First-principles data

[r2SCAN+rVV10] MoWSe₃Te [P3m1]: cell volume per atom = 22 Å³ per atom
[PBEsol] Cd2Zn3Se5 [I-4m2]: cell volume per atom = 25 Å³ per atom
[PET-OMAD-S (machine-learned potential)] Ag2ScF5 [Immm], at 6 GPa: cell volume per atom = 13 Å³ per atom
[LDA] SnGe₃S₂Se₂ [R3m], under biaxial strain of -1.5% in the (0001) plane: cell volume per atom = 21 Å³ per atom
[r2SCAN] FeRhCu₄ [Amm2]: cell volume per atom = 12 Å³ per atom
[HSE06] beta-MoGe2 [I4/mmm], -1.6% uniaxial strain along [001]: cell volume per atom = 15 Å³ per atom [observed: unstrained MoGe2 (Pnma): volume 15.65 Å³/atom (diffraction)]
[MS-B86bl] A15 Nb₃In: cell volume per atom = 19 Å³ per atom [observed: volume 18.64 Å³/atom (diffraction)]
[MACE-MPA-0+D3(BJ) (machine-learned potential)] Ca₄Bi₆O₁₃ [Amm2], under 5 GPa: cell volume per atom = 15 Å³ per atom
[r2SCAN] BaSm₂O₃ [P3̄m1]: cell volume per atom = 17 Å³ per atom
[rev-vdW-DF2] WMoS3Se [P3m1], at 1 GPa: cell volume per atom = 18 Å³ per atom
[LDA] CsCl-type YZn: cell volume per atom = 21 Å³ per atom [observed: volume 22.56 Å³/atom (diffraction)]
[LDA] CaGa2As2O7 [R32]: cell volume per atom = 15 Å³ per atom